{"compound": "NbNi₉Zn₂ intermetallic", "space_group": "#123", "method": "PBEsol", "net spin moment [μ_B/atom]": 0.16}
{"compound": "Mg2VF8", "space_group": "I-42m", "method": "r2SCAN", "net spin moment [μ_B/atom]": 0.09}
{"compound": "CoPt₂Ni intermetallic", "space_group": "#119", "method": "r2SCAN", "net spin moment [μ_B/atom]": 0.89}
{"compound": "chromium gallium arsenide Cr₂GaAs", "space_group": "#4", "system": "applied [100]–[010] shear of +6.75%", "method": "LDA", "net spin moment [μ_B/atom]": 0.16}
{"compound": "β-manganese dioxide", "space_group": "#136", "system": "(001) biaxial strain, ε∥ = +2.4%, ε⊥ = 0", "method": "PBEsol", "net spin moment [μ_B/atom]": 0.00}
{"compound": "RuCoPtNi intermetallic", "space_group": "#47", "system": "in the unit cell of FeCoPtNi", "method": "PBE", "net spin moment [μ_B/atom]": 0.65}
{"compound": "Li₃Cr₂SbO₆", "space_group": "#12", "method": "PBE+U", "net spin moment [μ_B/atom]": 0.00}
{"compound": "nickel", "space_group": "#229", "method": "PBE", "net spin moment [μ_B/atom]": 0.56, "measured": "Ni (bcc, Im-3m): saturation moment per atom 0.52 μB (film, grown on GaAs(100), thickness up to 3.5 nm)"}
{"compound": "Mn₂Fe₃Co₃ intermetallic", "space_group": "#25", "system": "+3.6% uniaxial deformation along [100], cell otherwise fixed", "method": "PBEsol", "remark": "doubtful", "net spin moment [μ_B/atom]": 0.43}
{"compound": "cobalt tin sulfide Co₃Sn₂S₂", "space_group": "#166", "system": "ε_biax = -2% in the (112̄0) plane", "method": "PBEsol", "net spin moment [μ_B/atom]": 0.13, "measured": "Co3Sn2S2 (R-3m): net moment 0.129 μB/atom (roughly, at 2 K, by SQUID magnetometry, on a single crystal)"}
{"compound": "NiPt intermetallic", "space_group": "#187", "method": "PBEsol", "net spin moment [μ_B/atom]": 0.51, "measured": "NiPt (disordered, Fm-3m): saturation moment per atom 0.25 μB (disordered, vibrating sample magnetometer)"}
{"compound": "strontium scandium manganese oxide Sr₄ScMn₂O₉", "space_group": "#42", "method": "PBE+U", "net spin moment [μ_B/atom]": 0.44}
{"compound": "iron rhodium nitride Fe₃RhN", "space_group": "#221", "method": "PBEsol", "net spin moment [μ_B/atom]": 1.63, "measured": "saturation moment per atom 1.66 μB (powder, saturation magnetisation)"}
{"compound": "Ni₂CoPd intermetallic", "space_group": "#123", "method": "PBE", "remark": "doubtful", "net spin moment [μ_B/atom]": 0.84}
{"compound": "MnFe₂Co₄Ni₅ intermetallic", "space_group": "#47", "system": "ε_[001] = +1.2%, uniaxial", "method": "r2SCAN+rVV10", "net spin moment [μ_B/atom]": 1.60}
{"compound": "rock-salt CrN", "space_group": "Fm-3m", "system": "-1% uniaxial strain along [111]", "method": "r2SCAN", "remark": "not the ground state", "net spin moment [μ_B/atom]": 1.46}
{"compound": "rubidium sodium vanadium oxide Rb₂Na₃VO₄", "space_group": "#72", "method": "PBE+U", "net spin moment [μ_B/atom]": 0.20}
{"compound": "MnLi intermetallic", "space_group": "#221", "system": "in the unit cell of MnV", "method": "PBE", "net spin moment [μ_B/atom]": 1.68}
{"compound": "LiFe₆Ge₃Si", "space_group": "#160", "method": "revTPSS", "net spin moment [μ_B/atom]": 1.04}
{"compound": "molybdenum manganese nickel phosphide Mo₂Mn₂Ni₄P₃", "space_group": "#59", "method": "PBE", "net spin moment [μ_B/atom]": 0.00}
{"compound": "Fe₇PtMnNi₅ intermetallic", "space_group": "#99", "method": "r2SCAN", "net spin moment [μ_B/atom]": 1.89}
{"compound": "sodium vanadium oxide NaVO₂", "space_group": "#166", "system": "ε_biax = -1.5% in the (001) plane", "method": "PBEsol", "remark": "not the ground state", "net spin moment [μ_B/atom]": 0.46}
{"compound": "AgNiPO₄", "space_group": "#62", "method": "r2SCAN", "net spin moment [μ_B/atom]": 0.00}
{"compound": "chromium cobalt telluride CrCoTe₂", "space_group": "#164", "method": "PBEsol", "net spin moment [μ_B/atom]": 1.18}